Calculated properties

At the GGA-PBEsol level, InGa5P3Sb3 (space group P3m1) (at 3 GPa) shows a calculated band gap of 0.00 eV.
At the optB88-vdW level, wurtzite ZnTe (space group P63mc) (-0.75% biaxial strain in the (10-10) plane) shows a calculated smallest direct gap of 1.038 eV. In experiments on ZnTe (P63mc), the band gap is 2.3 eV (nanostructure, micro-photoluminescence of single nanowires at room temperature).
At the r²SCAN level, LuBiO2 (space group R-3m) shows a density of states within about 0.4 eV of the Fermi level of 0.160 states/eV per atom.
According to RPA@r2SCAN, AgGaS2 (space group R-3m) has an energy relative to the P3m1 structure of 7.68 meV/atom.
At the BLYP level, Hf2NSe (space group P63/mmc) shows a volume of 16.3 Å³/atom.
At the SCAN+rVV10 level, TiSTe (space group P6_3mc) shows a density of states within about 0.2 eV of the Fermi level of 0.425 states/eV per atom.
At the MACE-MPA-0 (machine-learned potential) level, NbMo4Pt2Al (space group P-4m2) shows a shear modulus (Hill average) of 77.34 GPa, a Young's modulus (Hill average) of 213.4 GPa, an elastic constant C11 of 438.0 GPa, an elastic constant C12 of 219.9 GPa, an elastic constant C13 of 211.4 GPa and an elastic constant C33 of 508.6 GPa.
At the rVV10 level, PbAt2 (space group P6_3mc) (remark: doubtful: the cell may not be fully relaxed) shows a calculated smallest direct gap of 1.304 eV.